Calculated properties

Q: What does DFT (r2SCAN) give for VNiSi (space group F-43m) (+3.38% shear strain between [001] and [110])?
A: The calculated energy band gap is 0.00 eV.

Q: What does DFT (PBE) give for SrAu5 (space group P6/mmm)?
A: The calculated energy band gap is 0.00 eV.

Q: What does vdW-DF-cx give for alpha-lead difluoride (+3.6% biaxial strain in (001), no Poisson relaxation)?
A: The calculated energy band gap is 4.35 eV.
Measurements on unstrained PbF2 (cubic, Fm-3m) find a band gap of 5.0 eV.

Task: estimate the WC result for Na6GeTe (space group P-6m2).
Answer: calculated energy band gap 0.00 eV

Task: estimate the MS2 result for MgZnSe2 (space group P3m1) (-0.8% biaxial strain in the (0001) plane).
Answer: calculated energy band gap 2.15 eV

Task: estimate the DFT (PBE) result for TiAg (space group P4/nmm, no. 129) (fixed TiCd cell).
Answer: calculated energy band gap 0.00 eV

Task: estimate the GW (G0W0@PBEsol) result for marcasite iron disulphide (under biaxial strain of +1% in the (001) plane) (remark: doubtful: the step to a band edge, which was taken from another method's bands, may not hold here).
Answer: calculated energy band gap 0.75 eV

Q: What does DFT (r2SCAN) give for silver(I) iodide (space group Cmcm, no. 63)?
A: The calculated energy band gap is 1.05 eV.
Measurements on AgI (phase not stated) find a band gap of 2.82 eV.

Task: estimate the GW (G0W0@PBE) result for barium titanium oxide (space group Amm2, no. 38) (under biaxial strain of -2.4% in the (001) plane).
Answer: calculated energy band gap 3.58 eV
As measured, unstrained BaTiO3 (tetragonal, P4mm) has a band gap of 3.3 eV.

Q: What does DFT (LDA) give for a 2D sheet of Ge2PBr (+2% equibiaxial in-plane strain)?
A: The calculated energy band gap is 1.00 eV.

Q: What does GW (G0W0@PBE) give for zinc-blende cuprous chloride?
A: The calculated energy band gap is 1.20 eV.
When it is measured, the band gap is 3.4 eV (0 K).

Q: What does PBE0@PBE give for ordered Cd0.5Zn0.5SnO3 (space group R3, no. 146) (under biaxial strain of +1.5% in the (10-10) plane)?
A: The calculated energy band gap is 3.73 eV.

Task: estimate the HSE03 result for a 2D sheet of ordered W0.5Mo0.5Se2 (+2% equibiaxial in-plane strain).
Answer: calculated energy band gap 1.73 eV

Q: What does DFT (PBE) give for GaAlNP (space group P3m1, no. 156) (under biaxial strain of -3% in the (0001) plane)?
A: The calculated energy band gap is 0.00 eV.

Q: What does hybrid DFT (HSE06) give for ordered AgTa0.5Nb0.5O3 (space group R-3, no. 148)?
A: The calculated energy band gap is 2.84 eV.

Task: estimate the PW91 result for NiAs-type molybdenum mononitride (+4.5% [1-100]/[11-20] shear strain).
Answer: calculated energy band gap 0.00 eV
Experimentally, unstrained MoN (P63mc) has a band gap of 0 eV (a metal, no gap).

Task: estimate the DFT (r2SCAN) result for Cd3HgS4 (space group P-43m).
Answer: calculated energy band gap 1.11 eV

Task: estimate the DFT (LDA) result for InAlO3 (space group P63/mmc, no. 194) (uniaxially strained by +1% along [0001], zero transverse strain).
Answer: calculated energy band gap 2.21 eV

Task: estimate the PBE0@PBE result for demicheleite-(I) (bismuth sulfide iodide) (space group Pnma, no. 62) (uniaxial [010] strain of -1.5%).
Answer: calculated energy band gap 3.12 eV
As measured, unstrained BiSI (Pnma) has an optical gap of 1.58 eV (light polarised E perpendicular to c).

Task: estimate the HSEsol result for GaAlAs2 (space group P3m1).
Answer: calculated energy band gap 1.47 eV

Q: What does DFT (LDA) give for Sc2Ge2Te5 (space group P-3m1)?
A: The calculated energy band gap is 0.63 eV.

Q: What does DFT (PBE) give for body-centered cubic tungsten (-4.5% biaxial strain in (001), no Poisson relaxation)?
A: The calculated energy band gap is 0.00 eV.
In the lab, unstrained W (Im-3m) shows a band gap of 0 eV (a metal, no gap).

Q: What does HSE06@PBE give for NaAgO (space group I4/mmm, no. 139) (initial symmetry I-4m2)?
A: The calculated energy band gap is 2.38 eV.

Task: estimate the DFT (PBEsol) result for V4Co3Ni5Sn4 (space group P-43m, no. 215) (remark: doubtful).
Answer: calculated energy band gap 0.00 eV

Task: estimate the DFT (PBEsol) result for ordered Zr0.5Hf0.5O2 (space group P21/c, no. 14) (uniaxial [001] strain of -0.75%).
Answer: calculated energy band gap 3.71 eV

Task: estimate the DFT (PBE) result for B2 RuAl (space group Pm-3m) (+1.2% uniaxial strain along [110]).
Answer: calculated energy band gap 0.00 eV
Experiment gives unstrained RuAl (Pm-3m) a band gap of 0 eV (metallic, no gap).

Task: estimate the DFT (PBE) result for stannic oxide (space group P3121, no. 152) (under biaxial strain of +0.5% in the (10-10) plane).
Answer: calculated energy band gap 1.91 eV
Experimentally, unstrained SnO2 (rutile, P42/mnm) has a band gap of 3.8 eV (powder, UV-vis-NIR diffuse reflectance).

Task: estimate the GW (G0W0@PBE) result for Li3LaPSb (space group P3m1, no. 156).
Answer: calculated energy band gap 0.55 eV

Q: What does HSE06@PBE give for spinel CdAl2O4 (space group Fd-3m) (+1.6% uniaxial strain along [001])?
A: The calculated energy band gap is 4.38 eV.

Task: estimate the HSE06@PBE result for PbZnSSe (space group P3m1, no. 156) (P = 2 GPa).
Answer: calculated energy band gap 1.27 eV

Task: estimate the GLLB-SC result for GeTi3O8 (space group P-4m2, no. 115) (fixed HfTi3O8 cell).
Answer: calculated energy band gap 4.08 eV

Task: estimate the GW (G0W0@PBE) result for LiCuBr2 (space group P-4m2, no. 115).
Answer: calculated energy band gap 3.12 eV